Computed values

Within r2SCAN, Co9P (C2/m) is found to have a net spin moment of 1.48 μ_B/atom. Within r2SCAN, K2CoMnS4 (Fddd) is found to have a net spin moment of 0.00 μ_B/atom. Sr2ZnO2Cl2 (I4/mmm) was studied in r²SCAN, at 300 K with vibrations, where its phonon-corrected volume V at 300 K from the r2SCAN meta-GGA equals 18.40 Å³/atom. KLi2Sb (Fm-3m) was studied in r2SCAN, where its mass per unit volume equals 3.11 g/cm^3, its energy relative to competing phases equals 72 meV/atom and its E_coh per atom equals 2.26 eV per atom. In experiments on LiFe5O8 (P4332), the volume is 10.28 Å³/atom (diffraction). Within LDA, LiFe5O8 (F-43m) (compare: structure) is found to have a LDA equilibrium volume of 8.74 Å³/atom, an E_form calculated within the LDA of -1.581 eV per atom and a maximum local magnetic moment (LDA) of 2.99 Bohr magnetons. Within r²SCAN+rVV10, Ta5WTe4 (C2/m) (NM calculation) is found to have a DOS(E_F) of 0.42 per eV per atom. CdAsP (P4322) was studied in HSE06, where its calculated energy gap equals 1.18 eV. Within PBE, CeRh2Si (Cmcm) is found to have a net spin moment of 0.13 μ_B/atom. Within r2SCAN, Li3Sb5O13 (P1) is found to have an atomic volume of 13.0 Å³/atom. Na2Cd4S5 (P3m1) was studied in r²SCANh, where its formation energy per atom equals -0.94 eV per atom. La3Mg4Ag2 (P-62m) was studied in r2SCAN, where its formation energy per atom equals -0.19 eV per atom. Experimentally, B2O3 (phase not stated) has a band gap of 9.0 eV. B2O3 (R32) was studied in HSE06, where its calculated energy gap equals 7.48 eV. CeIrBe (C2/m) was studied in r2SCAN, where its formation energy per atom equals -0.56 eV per atom. KSiF5·H2O (Cm) was studied in DD-r²SCANH, where its calculated energy gap equals 13.71 eV. Li9CuO2(O2)4 (C2/m) was studied in PBE, where its mass per unit volume equals 2.78 g/cm^3, its energy relative to competing phases equals 43 meV/atom, its E_coh per atom equals 3.78 eV per atom and its DOS(E_F) equals 0.21 per eV per atom. Ba3In3Ge20 (Pm-3n) was studied in r2SCAN, where its formation energy per atom equals -0.19 eV per atom. HgMnO3 (Pnma) was studied in r²SCAN+U, where its largest atom-resolved magnetic moment equals 2.81 Bohr magnetons, its magnetisation μ_0M equals 0.65 T and its magnetic energy difference ΔE = E_other − E_FM (lowest-energy other order) equals 7 meV per magnetic atom. LiCuS (Pnma) was studied in r2SCAN, where its atomic volume equals 17.3 Å³/atom. LiNbO2 (P63/mmc) was studied in r2SCAN, where its formation energy per atom equals -2.55 eV per atom. Li2AlCrS4 (P-3m1) was studied in PBE, where its mass per unit volume equals 2.89 g/cm^3, its energy relative to competing phases equals 32 meV/atom and its E_coh per atom equals 4.00 eV per atom. Pb2(BO3)I (P321) was studied in r2SCAN, where its calculated energy gap equals 3.39 eV. Within G0W0 with spin-orbit coupling, Sr2HgF6 (Immm) is found to have a calculated energy gap of 6.19 eV. Sr2Cu9Ga8 (R-3m) was studied in r2SCAN, where its mass per unit volume equals 7.36 g/cm^3, its E_coh per atom equals 3.42 eV per atom and its DOS(E_F) equals 0.325 per eV per atom. Within PBE, Ti5B4S3 (P-6m2) is found to have a calculated energy gap of 0.00 eV.